Calculated properties

ordered Cs0.25Li0.75Br (space group Pm-3m)
functional: r²SCAN
remark: doubtful
harmonic mean of the directional hole effective masses: 0.767 m_e

RuCu3 (space group P-6m2)
functional: DFT-LDA
E_form: 0.19 eV/atom

AlNi7 (space group I4/mmm)
functional: PBEsol+SOC
total magnetic moment per atom: 0.31 μ_B/atom

ordered Sr0.25Ca0.75O (space group P-43m)
functional: r²SCAN
mean high-frequency relative permittivity: 3.117
long-wavelength index of refraction (isotropic average): 1.766
optical birefringence (extraordinary minus ordinary): 0.000

ordered Ga0.2Al0.8N (space group Imm2)
functional: PET-OMat-S+D3(BJ) (machine-learned potential)
remark: without LO-TO splitting
highest optical phonon frequency at Γ: 786 cm^-1

Co2BaSb2 (space group I4/mmm)
functional: r²SCAN
remark: without LO-TO splitting
highest optical phonon frequency at Γ: 226 cm^-1

SnGeSi (space group P3m1), under biaxial strain of +2% in the (0001) plane, other dimensions fixed
functional: GGA-PBEsol
remark: without LO-TO splitting
highest optical phonon frequency at Γ: 433 cm^-1

MoY2O6 (space group I-42m)
functional: GGA-PBEsol
shear modulus (VRH average): 36.53 GPa
VRH Young's modulus: 100.3 GPa
C11: 165.1 GPa
C12: 112.2 GPa
C13: 106.1 GPa

WTaSe3Te (space group P3m1)
functional: rVV10
frequency of the lowest Γ-point optical mode (negative values denote imaginary frequencies): 18.39 cm^-1

ordered MgSe0.5Te0.5 (space group P3m1), at p = 3 GPa
functional: revPBE0
calculated E_gap: 3.52 eV

Al2PtHf6 (space group P-62m), at p = 4 GPa
functional: GGA-PBEsol
remark: without LO-TO splitting
highest optical phonon frequency at Γ: 330 cm^-1

WVHfSi6 (space group Fmm2)
functional: r2SCAN+SOC
cell volume per atom: 14.0 Å^3/atom

cooperite (PtS), under +2.25% shear between [001] and [100]
functional: HSE
calculated E_gap: 1.63 eV
measured: unstrained PtS (P42/mmc): optical gap = 1.4 eV (at an unstated temperature, by diffuse reflectance)

Ti3S3Se2Te (space group R3), at p = 2 GPa
functional: GGA-PBEsol
calculated E_gap: 0.00 eV

Ru3Ti (space group P63/mmc)
functional: HSE
average DOS within approximately ±0.2 eV of the Fermi level: 0.939 states/eV per atom

MgKRbGeO4 (space group I-4)
functional: DSH
calculated E_gap: 7.62 eV

Pd5CuTi2 (space group I4/mmm), under biaxial strain of -3.6% in the (001) plane, other dimensions fixed
functional: TASK
average DOS within approximately ±0.2 eV of the Fermi level: 0.639 states/eV per atom
spin polarization around the Fermi energy: 85.55 %
maximum local spin moment: 0.498 μ_B

Ga2ZnZr (space group P4/mmm)
functional: GGA-PBEsol
E_form: -0.54 eV/atom

Ga2InSb3 (space group C222)
functional: GGA-PBEsol
incompressibility: 48 GPa

Ga2In2P3As (space group Fmm2)
functional: HISS
cell volume per atom: 23.1 Å^3/atom

ordered PtSe1.5S0.5 (space group P2/m)
functional: r2SCAN+D3(BJ)
E_form: -0.45 eV/atom

NaCd2AlSe3S (space group Cm)
functional: r²SCAN
average nearest-neighbor distance at the 4-coordinate Al site: 2.354 Å

Ge5Si3 (space group Cm), +2% biaxial strain in the (010) plane
functional: r²SCAN
remark: without LO-TO splitting
highest optical phonon frequency at Γ: 400 cm^-1

Cu2Co3Fe (space group P2/m)
functional: PBEsol+DMFT
largest local d moment surviving at long times in the paramagnet: 1.841 μ_B
largest instantaneous d-shell magnetic moment: 2.375 μ_B